Calculated properties

[PBEsol] tetragonal Al6Ni3CoRu2 (space group P4mm), Al(Ni)^0 (next to 8 Al, 5 Ni and 1 Ru), supercell of 48 atoms: density of states N(E) averaged over approximately EF ± 0.4 eV = 0.449 states/eV per atom
[HSE06] rhombohedral ZnCN2 (space group R-3m), (11-20) surface, film 9.7 angstroms in thickness: calculated energy gap = 3.2 eV [measured: bulk ZnCN2 (I-42d): band gap = 4.32 eV (indirect gap)]